Simulation summary

- ordered IrSb2.25As0.75 in R3, start: r²SCAN, carriers: holes: G0W0@r2SCAN G0W0 hole effective mass along the lightest direction 0.11 mₑ, one-shot GW effective mass of holes in the heaviest direction 0.11 mₑ, assured valence-band density of states effective mass in the G0W0 approximation 0.10 mₑ, p-type Fermi surface complexity factor N_v*K* from G0W0 0.9, assured hole Fermi-surface complexity factor N_v*K* at the G₀W₀ level 0.9
- SrBiScHfO6 in Pc: r²SCAN calculated E_g 3.4 eV
- Pb7Sb2F20 in P-1: HSE06 calculated E_g 5.6 eV
- HgBe2Te3 in Cc: HSEsol formation energy -0.4 eV/atom
- NbS2 in C2/m: r2SCAN+rVV10 volume per atom 19 Å³ per atom
- MgTe9 in C2: HSE06 calculated E_g 1.1 eV
- α-SnSe in Pnma, (111)-oriented surface: r2SCAN+rVV10 surface energy σ 0.4 J/m²
- Zn(NH2)F in I4mm: a symmetry test for piezoelectricity highest piezoelectric coupling k² for thickness-longitudinal vibration 0.0 %, largest d_33 over all crystal orientations 0.0 pC/N, absolute c-axis piezoelectric strain coefficient d_33 0.0 pC/N, piezoelectric coefficient e_33 along the direction of its maximum 0.00 C m⁻², largest transverse piezoelectric stress coefficient e31,f of a film clamped in plane 0.00 C m⁻², g_33,max 0.0 mV m/N
- SrZrO3 in Pnma: r2SCAN, at 300 K with vibrations V(300 K) from r2SCAN with phonon contributions 14.03 Å³ per atom [experimental value: volume 13.79 Å³/atom (diffraction)]
- ScIn3S6 in P-31c: r²SCAN incompressibility 14 GPa
- Ca3S2F4 in Pmc2_1: r²SCAN volume per atom 16 Å³ per atom
- Nd2O2(SO4) in C2/c: the free ion's multiplets effective magnetic moment of the free f ion at 300 K 3.7 μ_B
- Ti5B4C3 in R-3m: phonons alone in r2SCAN, at 300 K r2SCAN electron mean free path at 300 K 24.7 nm
- MgGaAlO4 in Imma: Boltzmann equation in r2SCAN fractional contribution of intermode tunnelling to κ_ph at T = 300 K from the phonon Boltzmann equation in r2SCAN 2.85 %, ratio of maximum to minimum directional lattice thermal conductivity at 300 K from the Boltzmann transport equation with the r2SCAN functional 1.20, minimum over directions of the r2SCAN lattice thermal conductivity (LTC) at 300 K 23.0 W/(m K), mean phonon Γ/ω at 300 K (r2SCAN BTE) 0.81 %, directionally averaged lattice thermal conductivity κ_L at 300 K from the r2SCAN phonon BTE 24.55 W/(m K)
- Be2Ge3O8 in P2/m: r²SCAN magnetic moment per atom 0.0 μ_B/atom
- CsRbInSb2 in Pnma: r2SCAN+rVV10 modulus of elasticity in shear 6 GPa, tensile modulus 16 GPa